Simulation summary

[PBE] lacunar spinel GaTa₄Se₈ (remark: doubtful: it includes the strain energy of another functional's geometry): ΔH_f = -0.75 eV per atom
[PET-OMAD-S (machine-learned potential)] monoclinic Sc₂InGaAl₂N₆ (C2, no. 5): ΔH_f = -1.06 eV per atom
[r²SCAN+D3(BJ)-ATM] monoclinic Ta₆C₅Si (C2/m, no. 12) (remark: doubtful: it includes the strain energy of another functional's geometry): ΔH_f = -0.42 eV per atom
[PET-OMAD-S (machine-learned potential)] monoclinic Ga₃Al₂As₃P₂ (Cm, no. 8): ΔH_f = -0.39 eV per atom
[r2SCAN] rhombohedral CsMgBr₃ (R3̄m, no. 166): ΔH_f = -2.00 eV per atom
[PET-OMat-S (machine-learned potential)] orthorhombic Hf₂ZrNi₃Al₃ (Amm2, no. 38): ΔH_f = -0.65 eV per atom
[PBE] Rb5H4Cl (I4/mmm): ΔH_f = -0.46 eV per atom
[PBEsol] FePtGa2 (P4/mmm): ΔH_f = -0.36 eV per atom
[PBE+D3(BJ)] B2 AuMg (Pm-3m) (remark: doubtful: it includes the strain energy of another functional's geometry): ΔH_f = -0.63 eV per atom
[LDA] rhombohedral LaCe₂Ir₉ (R3m, no. 160): ΔH_f = -0.52 eV per atom
[PET-MAD-S 1.6 (machine-learned potential)] Mg2GeSnN4 (Pc): ΔH_f = -0.64 eV per atom
[r2SCAN] cubic Cs₂GeI₆ (Fm3̄m, no. 225) (remark: doubtful: it includes the strain energy of another functional's geometry): ΔH_f = -1.07 eV per atom
[SevenNet-0+D3(BJ) (machine-learned potential)] 2H ε-GaSe: ΔH_f = -0.58 eV per atom [experiment: formation enthalpy -159 kJ/mol (298 K)]
[WC] L12 AuAg₃ (remark: doubtful: it includes the strain energy of another functional's geometry): ΔH_f = -0.03 eV per atom
[PBEsol] orthorhombic AlIn₃PAs₂Sb (Amm2, no. 38): ΔH_f = -0.05 eV per atom
[PBE] tetragonal ZrVSi (P4/nmm, no. 129): ΔH_f = -0.77 eV per atom